DFT results

compound	symmetry	case	experimental value	functional	remark	calculated energy band gap [eV]
ordered InP0.8As0.2	R3m, rhombohedral	-	-	LAK	doubtful: the cell may not be fully relaxed	0.94
WMoS2Te2	P-6m2	-1% biaxial strain in the (10-10) plane	-	PBE	-	0.00
MoZnCa2O6	I4/m, tetragonal	-	-	HSE06@PBE	-	4.20
Au2K2GeSe4	Fddd, orthorhombic	using the K2Ag2GeSe4 cell parameters	-	HSEsol	-	1.64
PbSn3Ga4	I-42m, tetragonal	-	-	r2SCAN	-	0.00
Al3Ga3Sb4As2	Pmm2, orthorhombic	-	-	HSE06@PBE	-	0.72
ordered AlP0.875As0.125	Cm, monoclinic	-1% (010) biaxial strain	-	HSE06@PBE	-	1.12
SnSe2	-	sheet, +1.5% biaxial strain in its plane	-	PBE	-	0.84
VNbTi2O8	C2/m, monoclinic	at 1.5 GPa	-	LDA	-	0.00
NaAlAsI	Fmmm	-	-	PBEsol	-	1.07
germanium dioxide	I4_1/amd, tetragonal	-	GeO2 (amorphous): optical gap = 5.63 eV	HSEsol	-	4.25
zinc metasilicate	Imm2, orthorhombic	-	-	PBE	-	2.62
CuAu-ordered Ga0.5Al0.5N	-	-1.5% (110) biaxial strain	-	PBEsol	-	2.85
cubic cadmium telluride	-	-	band gap = 1.5 eV (zinc blende)	PBE0	-	1.74
ordered RuSn0.75Si0.25	R3, rhombohedral	-	-	r2SCAN	-	0.00
MoNbSe4	-	sheet, both in-plane lattice constants changed by +0.75%	-	revPBE	-	0.00
cubic zinc selenide	-	-	band gap = 2.8 eV (bulk)	r2SCAN+rVV10	-	1.88
omega-tantalum	-	-	Ta (Im-3m): band gap = 0 eV (a metal, no gap)	rev-vdW-DF2	-	0.00
ZnK4P2	R-3m, rhombohedral	-	-	PBEsol	-	0.99
A-type yttrium oxide	P-3m1, trigonal	-	Y2O3 (bixbyite, Ia-3): band gap = 5.5 eV	HSE06	-	5.74
ordered CsGeCl1.5Br1.5	Cm, monoclinic	-	-	HSE06	-	0.72
mercurous fluoride	I4/mmm, tetragonal	-	-	LDA	-	1.00
beta-germanium nitride	P6_3/m, hexagonal	-	-	HSE06@PBE	-	3.61
Ti2PbSrO6	P4/mmm, tetragonal	+0.5% (001) biaxial strain	Pb0.5Sr0.5TiO3 (alloy): optical gap = 3.55 eV (film)	r2SCAN	-	2.30